Calculated properties

PBE-D3 predicts that C2H4 adsorbed at the Ca site of MgO(001) under −2% strain has an adsorbate–site distance of 3.01 Å.
r2SCAN+D4 gives GeO in #62 a volumetric mass density of 4.71 g/cm^3 and a formation energy with respect to competing phases of 201 meV/atom.
DFT-PBE predicts that the (211) surface of ThIr in Pm-3m has a surface formation energy of 0.85 J m-2.
PBE perturbation theory with r2SCAN-D4 force constants predicts that Zn-ZIF with Br at the 2-position and Cl at the 4- and 5-positions of the linker has an ε(0) of 2.57.
r2SCAN+rVV10 predicts that Ra3SbO in #221 has a ΔEf of -1.58 eV/atom.
DFT-r2SCAN predicts that NpSbTe in #129 (remark: the magnetic order is undecided) has a total magnetic moment per atom of 0.00 μB per atom.
DFT-r2SCAN gives Li2MgO2 in #24 a total magnetic moment per atom of 0.00 μB per atom.
In the lab, TaVO5 (Pnma) shows a volume of 16.19 Å³/atom (diffraction). DFT-PBEsol gives TaVO5 in #129 an atomic volume of 13.1 Å³ per atom.
VASP (PBEsol) gives GaAs containing 10^18.5 Be atoms/cm³, grown at 600 °C and anion richness 0.5 (0 = anion-poor, 1 = anion-rich) a log10 of the p-type carrier density in 1/cm³ of 18.50, an acceptor binding energy of 0.0202 eV, a log10 of the solubility limit in cm⁻³ of 20.48 and a solute supersaturation Δμ of -0.733 eV.
Our DFT code (PBEsol) predicts that Si: silicon with 2 Pt and 2 H added, structure 61c3f9 has an energy relative to the initial configuration of 0.18 eV.
r2SCAN+rVV10 predicts that Tl3SbO3 in Pc has a total magnetic moment per atom of 0.00 μB per atom.
DD-RSH-CAM with spin-orbit coupling gives ZnBeS2 in #115 a calculated bandgap of 4.69 eV.
DFT-r2SCAN gives LiGa3O5 in C2/m a volumetric mass density of 5.59 g/cm^3, a formation energy with respect to competing phases of 141 meV/atom and a cohesion energy of 4.72 eV/atom.
DFT-r2SCAN gives BaLaMnH6 in #216 a total magnetic moment per atom of 0.00 μB per atom.
RPBE predicts that BaNiGe (001) in #62 has a dissociative adsorption barrier of gas-phase NH3 (RPBE) of 0.52 eV, a RPBE energy barrier for NH3 dissociation from the molecularly adsorbed state of 0.94 eV, a NH3 dissociation TS energy (RPBE) of 0.52 eV, a RPBE E_ads(NH3, molecular) of -0.43 eV and an E_ads(dissociated NH3, adjacent fragments, RPBE) of -0.49 eV.
DFT-r2SCAN predicts that CaSiP2 in #122 has an atomic volume of 21.6 Å³ per atom.
DFT-PBE predicts that the (111) surface of B2 YCd in Pm-3m has a surface formation energy of 1.08 J m-2.
VASP (PBEsol with hybrid band edges) gives Ga-doped 4H-SiC (N_Ga = 10^20.6 cm⁻³, T_growth = 2200 °C, anion share = 1) (remark: in holes, at the solubility limit) a log₁₀ of the upper limit on doping in cm⁻³ of 15.88.
VASP (PBEsol with hybrid band edges) gives WSe2 containing 10^19.4 Ta atoms/cm³, grown at 1100 °C and anion richness 0.6 (0 = anion-poor, 1 = anion-rich) (remark: an upper limit) a log10 of the number of compensating elementary charges per cm³ of 12.
r2SCAN+rVV10 predicts that Na3TaCl2F6 (001) in #4 has a VBM depth below vacuum of 8.63 eV.
DFT-r2SCAN predicts that Sr2H3I in #164 has a total magnetic moment per atom of 0.00 μB per atom.
band alignment in G0W0 (on r2SCAN's bands) gives the (10-10) surface of CsMgCl3 in P63/mmc an E_vac − E_VBM at the G0W0 level of 8.49 eV and a one-shot GW electron affinity at the most stable facet of -0.09 eV.
DFT-r2SCAN gives CsCl-type TiBe a volumetric mass density of 3.76 g/cm^3, a formation energy with respect to competing phases of 27 meV/atom, a cohesion energy of 4.40 eV/atom and a DOS at the Fermi level of 0.24 per eV per atom.
DFT-r2SCAN predicts that Lu3Y2Pt2In in Cmcm has an atomic volume of 24.3 Å³ per atom.
DFT-HSE06 gives RbSn2F5 in #11 a calculated Eg^dir of 4.29 eV.
HSE06+D3 predicts that HgGa2S4 in #121 has a ΔEf of -0.68 eV/atom.
Our DFT code (PBEsol) predicts that C: diamond with 1 B and 1 S added, and 4 C removed, structure b20bc4 has an energy relative to the initial configuration of -0.32 eV.
r2SCAN+rVV10 predicts that Ba3MgS3Cl2 in #62 has a volumetric mass density of 3.94 g/cm^3, a formation energy with respect to competing phases of 79 meV/atom and a cohesion energy of 4.66 eV/atom.
DFT-r2SCAN gives Ba3Cu6Sn2Sb4 in #139 a calculated bandgap of 0.00 eV.
DFT-r2SCAN predicts that the (100) surface of A15 Mo3Si in Pm-3n has a surface formation energy of 2.78 J m-2.
PET-MAD gives the (001) surface of GdRu2P2 in I4/mmm a transition-state energy ETS for dissociative adsorption of H2 (ML force field for both relaxation and energies) of 0.14 eV, an adsorption energy of intact H2 from a machine-learned potential, with geometries optimized by the same potential of -0.16 eV and a co-adsorption energy of neighbouring H2 fragments from a machine-learning interatomic potential at its own optimised geometries of -0.21 eV.
r2SCAN+rVV10 gives LiZn2AlTe4 in #62 a total magnetic moment per atom of 0.00 μB per atom.